Crystal; Symmetry; Functional; Remark; Formation energy [eV atom⁻¹]; expt.
Ti2Ru3Sn; P-3m1, #164; RPA@r²SCAN; -; -0.72; -
Rb2TaSCl5; I4mm, #107; PET-MAD-S 1.6+D3(BJ) (machine-learned potential); -; -1.94; -
Pd2AgAu; P2/m; r2SCAN meta-GGA; -; -0.10; -
BeAlSiP3; Cc, #9; DFT (PBEsol); -; -0.42; -
AlGa4N5; I4/m; PET-OMAD-S+D3(BJ) (machine-learned potential); -; -0.53; -
Au3Zn; Cmmm; DFT (PBEsol); -; -0.11; -
Mg2Zn2SnSiO8; C2/m; DFT (PBEsol); -; -2.17; -
Al4GeO8; C2/m, #12; MACE-MPA-0 (machine-learned potential); -; -2.86; -
Pt2CoIn; P4/mmm, #123; HSE06 hybrid DFT; -; -0.55; -
CaBe5P4; P-3m1, #164; HSE06 hybrid DFT; -; -0.48; -
CsNa2P; Pmmn, #59; r2SCAN meta-GGA; -; -0.41; -
RbCsSc2Te4; P-6m2, #187; r2SCAN meta-GGA; -; -1.48; -
NaC2O2; C2/m, #12; r2SCAN meta-GGA; -; -1.11; -
BaCu2TiS3Se; P1, #1; LAK; doubtful: it includes the strain energy of another functional's geometry; -1.31; -
eta-AuSn4; Ccce, #68; r²SCAN+SOC; doubtful: it includes the strain energy of another functional's geometry; 0.02; AuSn4 (Aea2): formation enthalpy -39.5 kJ/mol (solution calorimetry)
AuBSe2; I-42d, #122; DFT-LDA; doubtful: it includes the strain energy of another functional's geometry; 0.09; -